[r2SCAN] YRhPt2Ge2 (P-3m1): volume = 17.3 Å³ per atom
[r2SCAN] Sr2PtZn3Ga4 (P-4m2): volume = 20.1 Å³ per atom
[r2SCAN] Sr28In11 (Imm2): volume = 41.4 Å³ per atom [experiment: volume 41.14 Å³/atom (diffraction)]
[r2SCAN] ZrTi2H4 (Fd-3m): volume = 9.6 Å³ per atom
[r2SCAN] Sr5In6 (P-6m2): volume = 33.2 Å³ per atom
[r2SCAN] Zr3Sn (Pm-3m): volume = 22.3 Å³ per atom [experiment: Zr3Sn (Pm-3n): volume 22.31 Å³/atom (diffraction)]
[r2SCAN] Mn2Au3Al (Cmmm): volume = 16.3 Å³ per atom
[r2SCAN] Zr6Rh16Si7 (Fm-3m): volume = 14.8 Å³ per atom
[r2SCAN+rVV10] CuMnIn4Se8 (R3m): volume = 24.4 Å³ per atom
[r2SCAN] Cu2UO2(AsO4)2 (C2/m): volume = 14.1 Å³ per atom
[r2SCAN+rVV10] Tl2RuCl6 (I4/mmm): volume = 25.1 Å³ per atom
[r2SCAN+rVV10] CsLiNpBr5 (P-1): volume = 34.2 Å³ per atom
[r2SCAN+rVV10] HoSI (Pmmn): volume = 33.4 Å³ per atom
[r2SCAN] FeNi4Pt7 (P-1): volume = 13.7 Å³ per atom
[r2SCAN+rVV10] NpO2(IO3)2 (P2_1/c): volume = 15.5 Å³ per atom
[r2SCAN+rVV10] CsKCuAs (P2_1/m): volume = 30.1 Å³ per atom
[r2SCAN] CaMgRh2Ge2 (P4mm): volume = 18.8 Å³ per atom
[r2SCAN+U] SrBi4Fe5O15 (P1): volume = 13.3 Å³ per atom
[r2SCAN] LaMgAuZn (F-43m): volume = 22.5 Å³ per atom
[r2SCAN+U] ZnMnO3 (C2/m): volume = 10.2 Å³ per atom
[r2SCAN] BiP3O9 (P2_1/c): volume = 13.2 Å³ per atom [experiment: volume 13.07 Å³/atom (diffraction)]
[r2SCAN+rVV10] K2AgCdBr5 (Cmc2_1): volume = 29.5 Å³ per atom
[r2SCAN] Zr3RhZn2 (P4/mmm): volume = 18.1 Å³ per atom
[r2SCAN] Mg2Co5GeB2 (P4/mbm): volume = 10.5 Å³ per atom
[r2SCAN] Nb3Mn8Al (Cm): volume = 14.3 Å³ per atom
[r2SCAN+rVV10] Ho5Sb3 (P6_3/mcm): volume = 26.4 Å³ per atom
[r2SCAN+rVV10] CsNa2CeBr8 (P2/m): volume = 35.5 Å³ per atom
[r2SCAN] SrLaTa2O3N3 (P1): volume = 13.2 Å³ per atom
[r2SCAN+rVV10] Rb4OICl (Cmcm): volume = 36.3 Å³ per atom
[r2SCAN] BaMgGa2 (P2_1/m): volume = 28.5 Å³ per atom
[r2SCAN+rVV10] BaSn2Sb2 (I4/mmm): volume = 32.8 Å³ per atom
[r2SCAN+rVV10] C5H6N4OS (C2/c): volume = 10.0 Å³ per atom [experiment: volume 10.54 Å³/atom (diffraction)]